DFT results

- tetragonal Lu3Zr4Pd8 in I4/mmm, no. 139: r²SCAN E_form -0.77 eV/atom
- ZnO grown in a hydrogen ambient (10^0 bar, 1300 °C, anion share 1) with Li at a doping level of 10^19 cm⁻³ and given a post-growth anneal at 800 °C: VASP (PBEsol) (remark: hydrogen from H2 or its compound with the anion, whichever gives it the lower chemical potential) Fermi energy at room temperature 0.130 eV, acceptor binding energy 0.234 eV, decimal logarithm of the compensation charge density in cm⁻³ 13.31, log10 of the solid solubility limit in atoms/cm³ 21.48, supersaturation (μ − μ_sat) -1.29 eV
- wurtzite GaN in P63mc, no. 186: r²SCAN average volume per atom 11.4 Å³/atom [experimental value: volume = 11.52 Å³/atom (diffraction)]
- tetragonal BaAg2Ge2(110) slab in I4/mmm, no. 139: r²SCAN specific surface energy 0.78 J m⁻²
- tetragonal Sc2Ni2SnSb(001) slab in P-4m2, no. 115: r²SCAN (remark: on the Ni side of (001), nearest to Ni) DFT-r2SCAN energy of side-by-side CH4 dissociation products -0.41 eV
- GaSb: GaSb with 2 Si added, and 1 Ga and 2 Sb removed, in charge state −2, structure d56650: our DFT code (PBEsol) relative energy (starting structure = 0) -0.85 eV
- La3InB in Pm-3m, (221) surface: GGA-PBE specific surface energy 0.74 J m⁻²
- Sr9Sb2Se6 in P-31m: r2SCAN+rVV10 magnetization M 0.00 μ_B/atom
- tetragonal LiPtBi in P4/nmm, no. 129: r2SCAN+rVV10 magnetization M 0.00 μ_B/atom
- tetragonal Pd5AgTe2 in I4/mmm, no. 139: r2SCAN+rVV10 E_form -0.19 eV/atom
- Rh3CuSn2 in Cmmm: GGA-PBEsol magnetization M 0.00 μ_B/atom
- LiCu2I3 in Imm2, interstitial H: the study of a defect in HSE06 (on r2SCAN+rVV10's structures) EC − ED (HSE06) 2.73 eV, acceptor transition level of the defect above the valence band maximum (HSE06) 0.71 eV, deepest defect level from the nearest band edge (HSE06) 0.71 eV
- orthorhombic KMgVO4 in Pnma, no. 62: r²SCAN average volume per atom 13.2 Å³/atom
- orthorhombic BaCN2 in Pnnm, no. 58: r2SCAN+rVV10 average volume per atom 19.1 Å³/atom
- homoepitaxial Rh(100) film grown at 750 K and 25 ML/s: PBE barriers and bonds in kinetic Monte Carlo common logarithm of the number of islands per square centimeter 12.63, bare seed fraction at 1 ML 8.18 %
- triclinic AlMoReO8 in P-1, no. 2: r²SCAN mass per unit volume 4.61 g/cm3, decomposition energy ΔEd (compound minus competing phases) 7 meV atom⁻¹, cohesive energy Ec 5.80 eV/atom